[PBEsol] HgSe (P42/mnm): formation energy per atom = -0.17 eV per atom [measured: HgSe (F-43m): formation enthalpy -46 kJ/mol, or -0.24 eV/atom (298 K, thermochemical tables)]
[HSE06] CuSiAsS (R3m, #160) (remark: doubtful: it includes the strain energy of another functional's geometry): formation energy per atom = -0.38 eV per atom
[MACE-MPA-0 (machine-learned potential)] LaPdNiP2 (I-4m2, #119): formation energy per atom = -0.98 eV per atom
[r2SCAN] LuSbBr6 (C2, #5) (remark: doubtful: it includes the strain energy of another functional's geometry): formation energy per atom = -1.53 eV per atom
[PET-OMat-S (machine-learned potential)] Ca4TaNbAs6 (C2): formation energy per atom = -0.72 eV per atom
[r2SCAN] Co3NiGeSi3 (R3): formation energy per atom = -0.35 eV per atom
[r2SCAN] V5Ir (Cmmm, #65): formation energy per atom = -0.40 eV per atom
[r2SCAN+D4] Rb2Ra2S2O (Cm, #8): formation energy per atom = -1.79 eV per atom
[LDA] SrGe2Te3 (P-3m1, #164): formation energy per atom = -0.58 eV per atom
[optPBE-vdW] KNaZnS2 (C2/c, #15): formation energy per atom = -1.16 eV per atom
[r2SCAN] Mg2Pd (I4/mcm, #140): formation energy per atom = -0.53 eV per atom
[HSE06] CsKLi2S2 (P4mm, #99) (remark: doubtful: it includes the strain energy of another functional's geometry): formation energy per atom = -1.28 eV per atom
[LAK] CaAgLaGa (F-43m, #216): formation energy per atom = -0.44 eV per atom
[PBEsol] AlInSbBi (Pmm2, #25): formation energy per atom = 0.01 eV per atom
[RPA@r2SCAN] AlB2-type VB2: formation energy per atom = -0.72 eV per atom [measured: formation enthalpy -203.9 kJ/mol, or -0.7044 eV/atom (hexagonal)]
[PBEsol] TiIrAuCu (Pmmm, #47): formation energy per atom = -0.33 eV per atom
[PET-OMAD-S (machine-learned potential)] Cs2LiRhBr6 (P-3m1, #164): formation energy per atom = -1.37 eV per atom
[RPA@r2SCAN] MgZnO2 (R-3m): formation energy per atom = -2.35 eV per atom
[vdW-DF-cx] Lu2RhNi3 (R-3m, #166): formation energy per atom = -0.60 eV per atom
[PET-OMAD-S (machine-learned potential)] Cu2ZnSnSe2S2 (P-42_1m, #113), (2,2) superlattice: formation energy per atom = -0.42 eV per atom
[BEEF-vdW] Sc9Hf2Zr (Immm, #71): formation energy per atom = 0.06 eV per atom
[MACE-MPA-0 (machine-learned potential)] MgCd2Hg2O5 (P1): formation energy per atom = -1.13 eV per atom
[PET-OMat-S (machine-learned potential)] LaScC (Pmmn, #59): formation energy per atom = -0.32 eV per atom
[vdW-DF-C09] BaFeSO (P2_1/m, #11) (remark: doubtful: it includes the strain energy of another functional's geometry): formation energy per atom = -1.83 eV per atom
[MS-PBEl] Sc8Zr2ZnIn (I4/mmm) (remark: doubtful: it includes the strain energy of another functional's geometry): formation energy per atom = -0.12 eV per atom
[N12] LaPdBi2 (P4/nmm, #129): formation energy per atom = -0.79 eV per atom
[PET-OMat-S (machine-learned potential)] YCuMnGe2 (I-4m2, #119): formation energy per atom = -0.48 eV per atom
[r2SCAN] Cs2Cd3Zr2S8 (P-1, #2): formation energy per atom = -1.30 eV per atom
[PBEsol] MgGa2GeN4 (I-42m, #121): formation energy per atom = -0.61 eV per atom
[LDA] NbTa3CN3 (P3m1, #156): formation energy per atom = -1.24 eV per atom
[MS1] Au2PSe4 (I-42m, #121) (remark: doubtful: it includes the strain energy of another functional's geometry): formation energy per atom = 0.07 eV per atom
[SevenNet-0+D3(BJ) (machine-learned potential)] BiNbO4 (P2/c): formation energy per atom = -2.13 eV per atom